Simulation summary

Crystal	Space group	System	Method	V/N [Å³/atom]	observed
K2AgSb	Cmcm	-	WC	33.1	K2AgSb (C2221): volume = 33.97 Å³/atom (diffraction)
tetragonal Hg1 S5 Zn4	I-4m2	-	AM05	20.5	-
tetragonal Ba3 Be1 N2 Se1	P4/mmm	-	DFT (PBEsol)	24.7	-
hexagonal Ba1 Si2	P6/mmm	uniaxial strain ∥ [11-20]: +0.5%	MACE-MPA-0 (machine-learned potential)	25.7	unstrained Ba1 Si2 (P6/mmm): volume = 26.87 Å³/atom (diffraction)
hexagonal As1 Cs4 Na2 P1	P-6m2	-	r2SCAN meta-GGA	39.9	-
orthorhombic Mn1 Ti3	Immm	under 3 GPa	r2SCAN meta-GGA	14.8	-
hexagonal N2 Ti1 W1	P-6m2	-	PET-OMAD-S (machine-learned potential)	11.2	-
brownmillerite-type Sr2In2O5	-	uniaxial strain ∥ [100]: +0.8%	SG4	15.6	unstrained Sr2In2O5 (Ima2): volume = 15.46 Å³/atom (diffraction)
rhombohedral Mo1 O6 W1	R3m	uniaxial strain ∥ [0001]: -1%	AM05	14.0	-
hexagonal Cu6 Nb1 Ti2	P6/mmm	-	DFT (PBEsol)	12.9	-
Ag8Al	I4/mmm	+1.5% biaxial strain in the (110) plane	DFT (PBEsol)	16.6	-
V2WIn	P4/mmm	-	PET-OMat-S (machine-learned potential)	16.1	-
trigonal Al1 Ru2 Si2	P-3m1	-	r2SCAN meta-GGA	14.3	-
monoclinic Ge1 Si4 Sn3	Cm	uniaxial strain ∥ [100]: -2%	DFT (PBEsol)	25.1	-
Al5AsSb4	Imm2	-	r2SCAN meta-GGA	28.0	-
tetragonal Ba2 Br2 Mg1 S2	I4/mmm	-	PBEsol+D3(BJ)	27.4	-
trigonal K1 Lu1 Se2	P-3m1	-	CAM-B3LYP	28.8	-
monoclinic Cd1 Na1 Te2 Tl1	C2/m	-	DFT (PBEsol)	32.2	-
triclinic Cd5 S1 Se3 Te1	P1	-	r2SCAN meta-GGA	29.3	-
monoclinic C1 Si1	C2/m	uniaxial strain ∥ [100]: -1.2%	r2SCAN meta-GGA	10.7	unstrained C1 Si1 (R3m): volume = 10.33 Å³/atom (diffraction)
MgCd2STe2	Cm	-	PET-OMAD-S (machine-learned potential)	30.3	-
orthorhombic Mg1 Rh2 Y2	Immm	-	MACE-MPA-0 (machine-learned potential)	21.3	-
monoclinic Ge1 Mg2 O6 Sn1	C2/m	-	r2SCAN meta-GGA	10.0	-
Y2Ir2In	Immm	-	DFT (PBEsol)	20.9	-